We ran DFT (PBE) on hafnium disilicide (HfSi2) (space group Fddd) (remark: without LO-TO splitting) and found that its ω_max(Γ) is 369 cm-1.
When β-quartz silica is calculated with DFT (r2SCAN), the lattice parameter along the a axis is 5.062 Å, the unit-cell parameter c is 5.544 Å, the density is 2.433 g/cm³, the average nearest-neighbour interatomic distance is 1.609 Å and the shortest interatomic distance involving Si is 1.609 Å. As measured, it has a = 5, c = 5.46 Å (β-quartz) and a density of 2.533 g/cm³ (high quartz (hexagonal, called α in source), high-temperature form).
When Ti2PBr (space group P-6m2) (+1% biaxial strain in the (0001) plane) is calculated with MS2, the DOS within ~0.2 eV of E_F is 0.636 states/eV per atom and the ⟨v_F⟩ is 2.238 10⁵ m/s.
When MoFe2Al (space group I4/mmm) (+2.25% isotropic strain within the (001) plane) is calculated with EAM (force field), the volume is 13.9 Å^3/atom.
We ran DFT (PBE) on copper(II) selenide (CuSe) (space group P63/mmc) (starting from the NiAs-type structure) and found that its volume is 17.3 Å^3/atom.
When TiNiCu2Al8 (space group P422) is calculated with DFT (PBEsol), the volume is 15.1 Å^3/atom.
We ran DFT (PBE) on Zn2ZrTiO6 (space group C2/m) (-2% biaxial strain in the (001) plane) and found that its volume is 12.5 Å^3/atom.
When carbon (C) (space group Ia-3) (+2.4% isotropic strain within the (110) plane) is calculated with SevenNet-l3i5+D3(BJ) (machine-learned potential), the volume is 5.7 Å^3/atom. In experiments on unstrained C (Fd-3m), the volume is 5.67 Å³/atom (283 K, diffraction).
We ran DFT (LDA) on TlCl (space group Pm-3m) and found that its volume is 25.6 Å^3/atom. In the lab, it shows a volume of 29.68 Å³/atom (diffraction).
We ran DFT (LDA) on Al2AsBi (space group P3m1) and found that its bulk modulus is 58 GPa.
We ran MACE-MPA-0 (machine-learned potential) on Pb2HfTiO6 (space group I4/m) (uniaxial strain ε = -3% along [100]) and found that its volume is 13.2 Å^3/atom.
When HfSnO4 (space group P-3m1) is calculated with r2SCAN+rVV10, the electron effective mass is 0.44 mₑ.
We ran DFT (r2SCAN) on Au4N3Cl3 (space group C2) (remark: doubtful: it includes the strain energy of another functional's geometry) and found that its E_f is 0.67 eV atom⁻¹.
We ran DFT (PBE) on Pb2F2ClBr (space group P4mm) and found that its directionally averaged hole effective mass (harmonic mean) is 1.365 mₑ, its Hill-averaged shear modulus G_H is 14.08 GPa, its aggregate Young's modulus Y (VRH) is 37.01 GPa, its second-order elastic constant C11 is 70.65 GPa and its second-order elastic constant C12 is 33.74 GPa.
We ran DFT (PBE) on GeSi2O6 (space group C2) and found that its electron effective mass is 0.54 mₑ.
We ran DFT (PBE) on SnGeSi2O8 (space group Cmm2) and found that its E_f is -2.04 eV atom⁻¹.
When Ag2LiScCl6 (space group Fm-3m) is calculated with DFT (LDA), the volume is 20.9 Å^3/atom.
We ran DFT (PBE) on InGaAlP3 (space group Cm) (at 2 GPa) and found that its ε_s is 12.3.
We ran DFT (r2SCAN) on a sheet of Bi2S3 and found that its electron affinity is 5.25 eV.
We ran SCAN on defect chalcopyrite HgAl2S4 and found that its directionally averaged hole effective mass (harmonic mean) is 1.580 mₑ.
We ran PBE+U on PbNi2TlF9 (space group C2/c) and found that its maximum local spin moment is 1.840 μ_B.
When MgCoO2 (space group Ama2) is calculated with DFT (PBE), the maximum local spin moment is 2.528 μ_B.
When ZrNbF6 (space group Fm-3m) (+3% (001) biaxial strain, out-of-plane dimension fixed) is calculated with PW91, the DOS within ~0.2 eV of E_F is 1.116 states/eV per atom.
When PdPt5Ge3 (space group Amm2) (at 12 GPa) is calculated with DFT (PBE), the volume is 15.0 Å^3/atom.
We ran DFT (PBEsol) on a two-dimensional crystal of zirconium ditelluride (ZrTe2) and found that its average nearest-neighbour interatomic distance is 2.901 Å, its thickness t measured between outermost atomic centres is 3.716 Å, its lattice parameter along the a axis is 3.860 Å and its mean Te-site bond distance (CN = 3) is 2.901 Å.
We ran DFT (r2SCAN) on Nb2S5 (space group I4/mmm) (at a pressure of 7.5 GPa) and found that its DOS within ~0.2 eV of E_F is 0.347 states/eV per atom.
We ran DFT (PBE) on TaWSSe3 (space group P3m1) (remark: doubtful: it includes the strain energy of another functional's geometry) and found that its E_f is -0.73 eV atom⁻¹.
When Mg2HfZrO6 (space group P4/mmm) is calculated with DFT (r2SCAN), the density is 5.109 g/cm³, the average nearest-neighbour interatomic distance is 2.196 Å, the lattice parameter along the a axis is 4.068 Å, the unit-cell parameter c is 8.138 Å and the mean Mg-site bond distance (CN = 12) is 2.877 Å.
When lithium manganese borate (LiMnBO3) (space group P-6) is calculated with PBE+U, the E_f is -2.52 eV atom⁻¹.
We ran DFT (PBE) on gamma-tungsten trioxide (uniaxial strain ε = -0.8% along [100]) and found that its volume is 14.3 Å^3/atom. As measured, unstrained WO3 (P21/c) has a volume of 13.22 Å³/atom (diffraction).
When PbSi5N8 (space group R-3m) is calculated with GFN1-xTB (tight binding), the volume is 9.8 Å^3/atom.
We ran PET-OMAD-S (machine-learned potential) on cubic hafnium oxide (space group Fm-3m) and found that its volume is 10.6 Å^3/atom. Experiment gives it a volume of 11.15 Å³/atom (diffraction).